DFT results

Ge1 In2 Pb1 Te2 (space group Cm) (+2% isotropic strain within the (001) plane) was studied in r2SCAN+rVV10 (remark: doubtful: differences from other cells or methods may come from unequal k-meshes, smearings or other settings), where its lowest optical phonon at the zone centre (negative if imaginary) equals 28.39 cm⁻¹.
Mg2 Se1 Te1 (space group P3m1) (at 6 gigapascals) was studied in HSE06, where its volume equals 26.6 Å³/atom.
Cs2K2OAt2 (space group I4/mmm) (on the lattice of Cs2Rb2OAt2) was studied in PBEsol (remark: without LO-TO splitting), where its top optical phonon equals 273 cm-1.
Ag1 Co2 Ni3 (space group P4/mmm) (+1.5% biaxial strain parallel to (001), zero out-of-plane strain) was studied in PBEsol (remark: without LO-TO splitting), where its top optical phonon equals 264 cm-1.
Br1 Mg1 S2 Sb1 (space group C2/m) was studied in r2SCAN (remark: without LO-TO splitting), where its top optical phonon equals 341 cm-1.
Within HSE06, Ir1 Ti5 (space group P4/mmm) is found to have a density of states within about 0.2 eV of the Fermi level of 0.791 states/eV per atom.
Ba1 Mo1 O6 Sr1 Zn1 (space group F-43m) was studied in LDA+U (remark: doubtful), where its hole mass (harmonic mean over directions) equals 1.446 m_e.
Na2 S3 Se1 Ta2 (space group P3m1) was studied in r2SCAN+rVV10+SOC, where its energy of formation equals -1.35 eV/atom.
Within PBEsol, monoclinic BaCO3 is found to have a volume of 15.4 Å³/atom. In the lab, BaCO3 (Pnma) shows a volume of 15.19 Å³/atom (diffraction).
Na3ZnF6 (space group C2/m) was studied in PET-MAD-S 1.6 (machine-learned potential) (remark: without LO-TO splitting), where its top optical phonon equals 501 cm-1.
Within PET-MAD-S 1.6 (machine-learned potential), SrCu2SiS3Se (space group P1) is found to have an energy of formation of -1.02 eV/atom.
H5 Ir1 Sr2 (space group I4mm) (under uniaxial strain of +2.4% in the [001] direction) was studied in HSE06, where its volume equals 14.1 Å³/atom.
Within HSE06, Ru1 Ti1 (space group P4/mmm) is found to have a density of states within about 0.4 eV of the Fermi level of 0.166 states/eV per atom.
C6 Sr1 (space group R-3m) was studied in PET-OMat-S (machine-learned potential), where its bulk modulus equals 163 GPa.
Within r2SCAN, F6 Li2 Mo1 Na1 (space group R-3) (+3% [0001] uniaxial strain, lateral dimensions fixed) is found to have a net moment of 0.30 μB/atom.
Fe2CoPtNi2 (space group P4mm) was studied in r2SCAN, where its density of states within about 0.2 eV of the Fermi level equals 0.769 states/eV per atom, its spin polarisation near the Fermi level equals -62.15 % and its largest spin moment on one atom equals 3.047 μB.
Within r2SCAN, Al1 Nb4 (space group I4/m) (using the AlW4 cell parameters) is found to have a mean distance to the nearest neighbour of 2.670 Å and a mean distance from the Nb site to its 14 nearest neighbours of 2.911 Å.
BiSb3Se4Te2 (space group Pm) was studied in r2SCAN+rVV10, where its hole mass (harmonic mean over directions) equals 0.307 m_e.
Within r2SCAN, Br5 Ga1 Li4 (space group I4/m) (remark: without LO-TO splitting) is found to have a top optical phonon of 280 cm-1.
Au1 P3 Si2 (space group Imm2) was studied in MACE-MPA-0 (machine-learned potential), where its lowest optical phonon at the zone centre (negative if imaginary) equals 71.74 cm⁻¹.
Within PET-MAD-S 1.6+D3(BJ) (machine-learned potential), HgZn5Se6 (space group P3m1) (remark: without LO-TO splitting) is found to have a top optical phonon of 243 cm-1.
Within r2SCAN, Al2 Sr1 Te4 (space group I422) (-2.25% biaxial strain parallel to (001), zero out-of-plane strain) is found to have an energy relative to the unstrained cell of 6.477 meV/atom and a mean in-plane stress, positive in tension of -1.444 GPa.
Within PBEsol+DMFT, Mo1 Pt1 (space group P4/mmm) is found to have a largest lasting moment of a d shell in the paramagnet of 0.156 μB, a largest instantaneous moment of a d shell of 1.773 μB and a mass enhancement of the quasiparticles of 1.114.
Mg1 Se2 Zn1 (space group P3m1) was studied in WC (remark: doubtful: it includes the strain energy of another functional's geometry), where its energy relative to the P-4m2 structure equals 2.99 meV/atom.